Calculated properties

Task: estimate the r2SCAN meta-GGA result for a (110) film of CaLaPdAu (about 10 Å thick, with Ni for the outermost Au).
Answer: E_vac − EF 2.63 eV

Q: What does HSE06 hybrid DFT give for Sr2SnSb2 [Cmc21]?
A: The V/N is 34.7 A^3/atom.

Task: estimate the MACE-MPA-0 (machine-learned potential) result for Sr3CaRh2Ag2N2 [No. 69].
Answer: compression modulus 51 GPa

Q: What does r²SCAN+SOC give for a neutral Cu monovacancy (V_Cu) (9-fold site) in Sr5Cu3 [No. 69] (32-atom cell)?
A: The mean density of states in a window of roughly ±0.4 eV centred on EF is 0.722 states/eV per atom.

Task: estimate the r2SCAN meta-GGA result for MoSiGe [No. 153] (remark: doubtful: two programs disagree under PBEsol).
Answer: n(589 nm) 4.852

Q: What does HSE06 hybrid DFT give for the (100) facet of cobalt phosphoselenide (CoPSe) [No. 14] (16.6 Å film) (remark: doubtful: it includes the strain energy of another functional's geometry)?
A: The surface energy is 0.63 J/m^2.

Task: estimate the DFT (PBEsol) result for PtSnS [No. 29].
Answer: modulus of rigidity (Hill average) 66.93 GPa, Young's modulus (Voigt–Reuss–Hill average) 172.0 GPa, polycrystalline Poisson's ratio ν (Hill average) 0.285, longitudinal wave velocity of the polycrystalline aggregate 4.705 km s⁻¹ and S-wave velocity of the polycrystalline material 2.579 km s⁻¹

In experiments on LuTaO4 (P2/c), the volume is 11.92 Å³/atom (diffraction).
Q: What does DFT (PBEsol) give for M'-lutetium tantalate [No. 13]?
A: The V/N is 11.8 A^3/atom.

Task: estimate the DFT (PBEsol) result for ZrTi2Mn [No. 123].
Answer: compression modulus 130 GPa

In the lab, Al0.40In0.60N (alloy, P63mc) shows an optical gap of 2.3 eV (film, 298 K, apparent gap, high residual carrier concentration, optical transmittance).
Task: estimate the r²SCAN+D3(BJ)-ATM result for a neutral Al vacancy in In3Al2N5 [I-4m2] (50-atom cell).
Answer: computed largest eigenvalue gap in the neighborhood of the Fermi level 0.365 eV and computed E_gap (HOMO-LUMO) 0.365 eV

Q: What does rev-vdW-DF2 give for ZrTiSi4 [No. 2]?
A: The computed band gap Eg is 0.00 eV.

Q: What does r2SCAN meta-GGA give for Ti4CoAl3 [No. 8]?
A: The mean density of states in a window of roughly ±0.4 eV centred on EF is 0.860 states/eV per atom.

Task: estimate the DFT (PBEsol) result for SrRuNiO6 [No. 149].
Answer: formation enthalpy -1.36 eV/atom

Task: estimate the DFT-LDA result for the Sc4Ag2CuAl(11-20) surface [No. 166] (11.8 Å film).
Answer: E_vac − EF 3.91 eV

Task: estimate the r²SCAN+rVV10 result for orthorhombic copper germanium selenide [No. 44].
Answer: mean density of states in a window of roughly ±0.4 eV centred on EF 0.172 states/eV per atom

Task: estimate the MGGAC result for a neutral Sb vacancy in a sheet of SbAsO3 (30-atom cell) (remark: doubtful).
Answer: electron affinity χ 5.73 eV

Task: estimate the DFT (PBEsol) result for Bi substituting for Se (Bi_Se) in yttrium fluoroselenide (YSeF) [No. 194] (1 in 18).
Answer: total magnetic moment per cell 1 μ_B and maximum local spin moment 0.360 μ_B

Task: estimate the r2SCAN meta-GGA result for the (001) facet of hafnium disulfide (HfS2) [No. 227] (12.8 Å film).
Answer: E_vac − E_VBM 6.09 eV

Q: What does r2SCAN meta-GGA give for the (100) surface of WPtCu [P4/nmm] (6.9 Å film)?
A: The surface energy is 2.65 J/m^2.

Task: estimate the r²SCAN+D3(BJ)-ATM result for Na substituting for Ca (Na_Ca) in PbCl2-type calcium fluoride (1 in 8).
Answer: substitution energy 7.41 eV

Q: What does DFT-LDA give for Pt substituting for Fe (Pt_Fe) in NbFeNiGa [No. 119] (1 in 8)?
A: The mean density of states in a window of roughly ±0.4 eV centred on EF is 0.762 states/eV per atom.

Q: What does HSE06 hybrid DFT give for Bi substituting for Pt (Bi_Pt) in L12 Fe3Pt (1 in 8) (remark: doubtful: the cells may be in different spin or electronic states, so their differences needn't come from the stated change)?
A: The mean density of states in a window of roughly ±0.4 eV centred on EF is 0.372 states/eV per atom, the DOS spin polarization near EF is -46.18 %, the total magnetic moment per cell is 77.18 μ_B and the maximum local spin moment is 3.318 μ_B.

Task: estimate the DFT-LDA result for the δ-Pd2Al3(11-20) surface (6.3 Å film) (remark: doubtful: it includes the strain energy of another functional's geometry).
Answer: surface energy 1.60 J/m^2

Task: estimate the DFT (PBEsol) result for the (100) facet of magnesium telluride (MgTe) [No. 136] (11.6 Å film).
Answer: E_vac − E_VBM 6.11 eV